Computed values

## Ca2Ni3CuGaSi (space group P3m1)
DFT-PBEsol results
volume per atom: 17.2 Å^3/atom

## HgTlN3O6 (space group R3)
DFT-PBEsol results
volume per atom: 14.7 Å^3/atom

## orthorhombic zinc silicon nitride (space group No. 33)
MACE-MPA-0 (machine-learned potential) results
volume per atom: 10.6 Å^3/atom

## Pt3Zn7 (space group Amm2)
DFT (r2SCAN) results
volume per atom: 14.3 Å^3/atom

## anti-K2NiF4-type Sr<sub>4</sub>Sb<sub>2</sub>O
DFT-PBEsol results
volume per atom: 29.8 Å^3/atom

## TaTi2SiC4 (space group P3m1), -1.5% biaxial strain in the (10-10) plane
DFT-PBEsol results
volume per atom: 12.3 Å^3/atom

## monoclinic HfSi<sub>3</sub>O<sub>8</sub> (space group No. 10)
PET-OMat-S (machine-learned potential) results
volume per atom: 9.1 Å^3/atom

## monoclinic Nb<sub>2</sub>MoAl<sub>12</sub> (space group No. 8), uniaxial [010] strain of -0.5%
DFT-PBEsol results
volume per atom: 16.4 Å^3/atom

## tetragonal HgZn<sub>3</sub>Se<sub>4</sub> (space group No. 115)
Stillinger-Weber (force field) results
volume per atom: 24.0 Å^3/atom

## hexagonal Fe<sub>2</sub>Mo (space group No. 194)
DFT-PBEsol results
remark: doubtful
volume per atom: 11.7 Å^3/atom

## tetragonal Cu<sub>2</sub>CaSiTe<sub>4</sub> (space group No. 121)
DFT (LDA) results
volume per atom: 28.0 Å^3/atom

## rhombohedral Hf<sub>2</sub>Zr<sub>2</sub>C<sub>3</sub>O (space group No. 166), under 15 GPa
hybrid DFT (HSE06) results
volume per atom: 11.8 Å^3/atom

## tetragonal TaFeGa<sub>5</sub> (space group No. 123), -1.5% isotropic strain within the (001) plane
DFT (LDA) results
volume per atom: 14.5 Å^3/atom

## UWN4 (space group P4/mmm)
DFT-PBEsol results
volume per atom: 10.7 Å^3/atom

## La2FeRu2Ni (space group C2/m)
DFT-PBEsol results
volume per atom: 17.2 Å^3/atom

## tetragonal FeTlAl (space group No. 107)
DFT (LDA) results
remark: doubtful
volume per atom: 15.2 Å^3/atom

## Hg4SSe2Te (space group I-42m)
PET-OMAD-S (machine-learned potential) results
volume per atom: 29.3 Å^3/atom

## monoclinic NiPtAu<sub>2</sub>Ag<sub>4</sub> (space group No. 6), +1.5% isotropic strain within the (001) plane
DFT (r2SCAN) results
volume per atom: 16.5 Å^3/atom

## Ti5WCo4 (space group P4/mmm), at 4 GPa
r²SCAN+SOC results
volume per atom: 13.2 Å^3/atom

## orthorhombic Ag<sub>3</sub>Cu (space group No. 59)
DFT-PBEsol results
volume per atom: 15.4 Å^3/atom

## Bi2Ge2O7 (space group Fd-3m), -1.2% uniaxial strain along [001]
hybrid DFT (HSE06) results
volume per atom: 11.8 Å^3/atom

## tetragonal Lu<sub>5</sub>SbBi<sub>4</sub> (space group No. 87)
DFT-PBEsol results
volume per atom: 28.5 Å^3/atom

## cubic AuAg (space group No. 221)
SCAN+rVV10 results
volume per atom: 17.0 Å^3/atom

## trigonal CdHg<sub>3</sub>Zn<sub>4</sub>Se<sub>8</sub> (space group No. 156)
DFT-PBEsol results
volume per atom: 25.4 Å^3/atom

## monoclinic C<sub>26</sub>H<sub>16</sub>O<sub>2</sub> (space group No. 14), +3% isotropic strain within the (010) plane
r²SCAN+D3(BJ) results
volume per atom: 9.9 Å^3/atom
experimental value: unstrained C26H16O2 (P21/c): volume = 10.26 Å³/atom (296 K, diffraction)

## monoclinic antimony pentachloride (space group No. 14), under 4 GPa
r²SCAN+D4 results
volume per atom: 23.0 Å^3/atom
experimental value: SbCl5 (P21/c) at ambient pressure: volume = 27.27 Å³/atom (diffraction)

## hexagonal Mn<sub>3</sub>Sn (space group No. 194), under 2 GPa
SevenNet-l3i5 (machine-learned potential) results
volume per atom: 14.0 Å^3/atom
experimental value: Mn3Sn (P63/mmc) at ambient pressure: volume = 15.77 Å³/atom (diffraction)

## hexagonal RbLiWO<sub>4</sub> (space group No. 173)
hybrid DFT (HSE06) results
volume per atom: 18.8 Å^3/atom

## triclinic C<sub>10</sub>H<sub>6</sub>Br<sub>2</sub>N<sub>2</sub>O<sub>4</sub> (space group No. 2), under 1 GPa
rVV10 results
volume per atom: 11.5 Å^3/atom

## MoCr4Al (space group F-43m), +0.75% uniaxial strain along [110]
DFT (r2SCAN) results
volume per atom: 12.7 Å^3/atom

## hexagonal CsNaPdSi<sub>2</sub> (space group No. 187)
hybrid DFT (HSE06) results
volume per atom: 37.5 Å^3/atom

## ScMnPt2 (space group P4/mmm), -3.6% biaxial strain in the (001) plane
SevenNet-0 (machine-learned potential) results
volume per atom: 15.9 Å^3/atom